We ran HSE06 on Pb3S4Sn [P21/m] and found that its average volume per atom is 26.7 A^3/atom.

We ran PET-OMAD-S (machine-learned potential) on SSbSc2 [Pmmn] and found that its average volume per atom is 21.1 A^3/atom.

When AgBPdPt [R3m] is calculated with PET-OMAD-S (machine-learned potential), the average volume per atom is 13.8 A^3/atom.

When Cu4MgY [F-43m] is calculated with r2SCAN, the average volume per atom is 15.4 A^3/atom.

We ran EAM (force field) on Ag5Ti2 [I4/mmm] and found that its average volume per atom is 17.4 A^3/atom.

We ran PBEsol on BaIrIn2 [R3m] and found that its average volume per atom is 27.5 A^3/atom. Measurements on BaIrIn2 (Cmcm) find a volume of 25.71 Å³/atom (diffraction).

When CsLi2Sb [Pmmn] is calculated with r2SCAN, the average volume per atom is 32.0 A^3/atom.

We ran r2SCAN on Ge2Nb3SiTi3 [P-62m] and found that its average volume per atom is 16.2 A^3/atom.

We ran r2SCAN on ordered Ta0.5Nb1.5NiSi2 [Cm] and found that its average volume per atom is 14.1 A^3/atom.

We ran r2SCAN on AlIn2Te4 [I-42m] (remark: doubtful: it relaxed to a cell whose proportions differ from the given one's by over 8%) and found that its average volume per atom is 36.4 A^3/atom.

We ran r2SCAN on BaCrNbO6Sr [F-43m] (remark: not the ground state) and found that its average volume per atom is 12.7 A^3/atom.

We ran PBEsol on AsC2Hf4Sb [P-6m2] and found that its average volume per atom is 16.2 A^3/atom.

We ran r²SCAN+rVV10 on Au2Mg3Y2 [Cmmm] and found that its average volume per atom is 23.8 A^3/atom.

We ran r2SCAN on Ba2Mg2As2O [I4/mmm] and found that its average volume per atom is 23.6 A^3/atom.

When CHf4N3 [P-3m1] is calculated with PBEsol, the average volume per atom is 11.6 A^3/atom.

When Ag4Au3Sn2 [C2/m] is calculated with r2SCAN, the average volume per atom is 18.7 A^3/atom.

When L10 FeNi [P4/mmm] is calculated with r²SCAN+rVV10, the average volume per atom is 11.0 A^3/atom. Measurements on FeNi (P4/mmm) find a volume of 11.49 Å³/atom (diffraction).

When Bi2O2Sr2Te3 [C2/m] is calculated with r2SCAN, the average volume per atom is 28.7 A^3/atom.

We ran PBEsol on NbO5Ta [Cm] and found that its average volume per atom is 17.7 A^3/atom.

When Co2Fe3Pd [P4/mmm] is calculated with r2SCAN, the average volume per atom is 12.2 A^3/atom.

We ran r2SCAN on AgCu3Ge8Hf4 [I-42m] and found that its average volume per atom is 16.5 A^3/atom.

We ran PBEsol on AlPb2Ti5 [I4/mcm] and found that its average volume per atom is 18.1 A^3/atom.

We ran PET-OMat-S (machine-learned potential) on Co3IrMn4Rh4Si4 [P-43m] and found that its average volume per atom is 12.7 A^3/atom.

When As4W5 [I4/m] is calculated with PET-MAD-S 1.6 (machine-learned potential), the average volume per atom is 16.7 A^3/atom.